With rev-vdW-DF2, we obtain for Li₄NCl (space group No. 166) a computed electronic band gap of 1.82 eV.

With DFT (PBEsol), we obtain for Au₂ZnSiO₄ (space group No. 82) a wavenumber of the lowest-lying optical phonon at the Brillouin zone centre (negative if imaginary) of -114.0 cm^-1.

Calculations on ilmenite-type nickel(II) titanate (+4.5% uniaxial strain along [1-100], other dimensions held) with DFT (r2SCAN) (remark: not the ground state) yield a magnetic moment of 0.40 μB/atom. Experimentally, unstrained NiTiO3 (R-3) has a saturation moment per atom of 0.446 μB (in a saturating field, 1.5 K, pulsed-field magnetisation).

With DFT (PBEsol), we obtain for Mn3CoSn8 (space group P422) (remark: doubtful) a magnetic moment of 0.01 μB/atom.